DFT results

formula, space group, case, theory, remark, result, measured
NiTiZrSi3, Amm2, "(010) slab, 7.4 Å thick layer", RPBE, doubtful: it includes the strain energy of another functional's geometry, specific surface energy 1.60 J/m², -
SnSi2, I4/mmm, "neutral vacant silicon site, 27 atoms/cell", DFT-LDA, doubtful, N(E) within ~0.4 eV of EF 0.478 states/eV per atom, -
ScAlO3, Cm, -, hybrid DFT (HSE06), -, theoretical energy gap 4.90 eV, -
NiPdGe, P4/nmm, "palladium-site iron, with 25% iron", PW91, -, N(E) within ~0.4 eV of EF 0.475 states/eV per atom; spin polarisation near the Fermi level -52.07 %; total magnetization of the cell 1.65 μB; maximum local spin moment 2.066 μB, -
ordered Ta0.5Nb0.5C, C2/m, -, DFT (PBE), -, V/N 11.2 A^3/atom, -
Hf2TiWSi8, C222, -, DFT (PBE), -, unit-cell parameter a 8.433 Å; b 8.725 Å; c 4.892 Å, -
ordered Mo0.25W0.75S2, -, isolated sheet, PET-OMat-S (machine-learned potential), -, ΔHf -0.85 eV atom⁻¹, -
SrZrO3, Pnma, "(001) surface, 5.8 Å film", DFT (PBEsol), -, IP 5.39 eV, -
B1 InN, -, -, DFT (PBEsol), doubtful: the gap is so narrow that the bands may be crossed or inverted, theoretical smallest valence-to-conduction band gap at the same k-point 0.930 eV, "InN (wurtzite, P63mc): band gap 0.7 eV (298 K, approximate)"
Ta2ScLaO8, Cm, -, DFT (PBEsol), -, V/N 13.3 A^3/atom, -
GeSi2N4, Pm, "S substituting for N (site 4 of 8), 6.25% S", PBE+D3, -, total magnetization of the cell 1 μB; maximum local spin moment 0.377 μB, -
Sn, P63/mmc, "(0001) surface, 15.4 Å film, hydrogen-capped", DFT (PBE), doubtful, E_vac − EF 4.56 eV, -
CrSiTe3, -, "neutral chromium on the silicon site in a sheet, 30 atoms/cell", HSEsol, -, theoretical maximum bandgap in the neighbourhood of the Fermi energy 0.650 eV; theoretical energy gap between occupied and unoccupied states 0.650 eV; total magnetization of the cell 20 μB; maximum local spin moment 3.453 μB, -
Ta2Si, I4/mcm, "As substituting for Si, 1 in 8", r²SCAN+rVV10, -, N(E) within ~0.4 eV of EF 0.548 states/eV per atom, -
TiNb3Ta2C6, Pm, -, DFT (PBEsol), -, N(E) within ~0.4 eV of EF 0.335 states/eV per atom, -
LuF3, P-3m1, "(10-10) slab, 6.7 Å thick layer", HSE06@PBE, -, E_vac − E_CBM 1.69 eV, -
Mg3La, Fm-3m, "(110) surface, 10.5 Å film", PBE+D3, -, E_vac − EF 3.53 eV, -
Cr4CuMgSe8, F-43m, -, DFT (PBE), -, ΔHf -0.59 eV atom⁻¹, -
PtSe2, -, "neutral platinum on the selenium site in a sheet, 36 atoms/cell", optB88-vdW, -, theoretical maximum bandgap in the neighbourhood of the Fermi energy 1.448 eV; theoretical energy gap between occupied and unoccupied states 1.448 eV, -
NbTiGeSi3, C2, "(100) slab, 4.2 Å thick layer", DFT (PBE), -, theoretical energy gap 0.00 eV, -
IrRhO4, Cmmm, -, DFT (r2SCAN), -, N(E) within ~0.4 eV of EF 0.499 states/eV per atom, -
W3MoS2Se6, P3m1, "Sb substituting for Se (site 6 of 6), 5.56% Sb", PBE+D3(BJ), -, theoretical maximum bandgap in the neighbourhood of the Fermi energy 0.332 eV; theoretical energy gap between occupied and unoccupied states 0.000 eV, -
Ag2S, Cmcm, "(010) slab, 13.9 Å thick layer", vdW-DF-cx, -, E_vac − E_CBM 4.64 eV, Ag2S (P21/c): electron affinity 3.66 eV
Bi2Ge2O7, Fd-3m, -, DFT (PBE), -, ΔHf -1.42 eV atom⁻¹, -
VCoSi, Pnma, "(010) surface, 7.0 Å film", MACE-MPA-0 (machine-learned potential), -, specific surface energy 2.70 J/m², -
CuCoBC, Amm2, "cobalt-site aluminum, site fraction 1/8", DFT (PBEsol), -, unit-cell parameter a 2.707 Å; b 3.288 Å; c 7.359 Å; mean distance between the dopant and its 7 nearest neighbours 2.242 Å; change in cell volume per atom 1.623 %, -
EuO, Fm-3m, -, MACE-MPA-0 (machine-learned potential), -, polycrystalline P-wave velocity 4.612 km s⁻¹; transverse acoustic velocity vT in polycrystalline form 2.700 km s⁻¹; θD from elastic constants 350.7 K, "Debye temperature 350 K (single crystal, from elastic constants, from ultrasonic elastic constants at 78 K)"
VO2(R), -, "(001) slab, 6.8 Å thick layer", WC, -, theoretical energy gap 0.00 eV, bulk VO2 (P21/c): band gap 0.6 eV (298 K)
PbBaSO5, Cm, -, DFT (PBE), -, electron effective mass m* 0.81 m₀, -
Hf2LaNaO6, I-42m, -, DFT (PBE), -, ΔHf -3.28 eV atom⁻¹, -
TeSe2, P43212, "neutral vacant tellurium site, 24-site supercell, μ_Se at the Se-rich limit", DFT (PBE), -, E_form 0.60 eV, -
FeAlP2S6, -, isolated sheet, RPBE, -, maximum local spin moment 2.752 μB, -